Calculated properties

Crystal, Space group, lab value, Method, Result
Li2CN2, I4/mmm, "highest zone-centre phonon 2035 cm⁻¹ (powder, diffuse-reflectance FTIR)", r2SCAN, highest zone-centre vibrational wavenumber excluding the longitudinal-optical (LO) shift 2057 cm^-1; frequency of the most intense Raman mode in the 120–400 cm⁻¹ range 290 cm^-1; differential Raman cross-section per unit volume of the most intense peak between 120 and 400 cm⁻¹ 90.7 10⁻⁹ per cm and steradian; total Raman scattering efficiency in the 120–400 cm⁻¹ range (excluding LO modes) 91.9 10⁻⁹ per cm and steradian; area of the most intense Raman band in the 120–400 cm⁻¹ range as a percentage of the full-spectrum area 42 %
TlGaCl4, I4_1/a, -, r2SCAN, highest zone-centre vibrational wavenumber excluding the longitudinal-optical (LO) shift 356 cm^-1; frequency of the most intense Raman mode in the 120–400 cm⁻¹ range 335 cm^-1; differential Raman cross-section per unit volume of the most intense peak between 120 and 400 cm⁻¹ 214.8 10⁻⁹ per cm and steradian; total Raman scattering efficiency in the 120–400 cm⁻¹ range (excluding LO modes) 607.0 10⁻⁹ per cm and steradian; area of the most intense Raman band in the 120–400 cm⁻¹ range as a percentage of the full-spectrum area 26 %
LiSbF6, R-3, -, r²SCAN+rVV10, highest zone-centre vibrational wavenumber excluding the longitudinal-optical (LO) shift 644 cm^-1; frequency of the most intense Raman mode in the 120–400 cm⁻¹ range 293 cm^-1; differential Raman cross-section per unit volume of the most intense peak between 120 and 400 cm⁻¹ 17.7 10⁻⁹ per cm and steradian; total Raman scattering efficiency in the 120–400 cm⁻¹ range (excluding LO modes) 34.7 10⁻⁹ per cm and steradian; area of the most intense Raman band in the 120–400 cm⁻¹ range as a percentage of the full-spectrum area 15 %
TaH2, P-3m1, -, r2SCAN, highest zone-centre vibrational wavenumber excluding the longitudinal-optical (LO) shift 1521 cm^-1; frequency of the lowest-lying optical mode 124 cm^-1; local-mode frequency of hydrogen with the rest of the lattice clamped 1245 cm^-1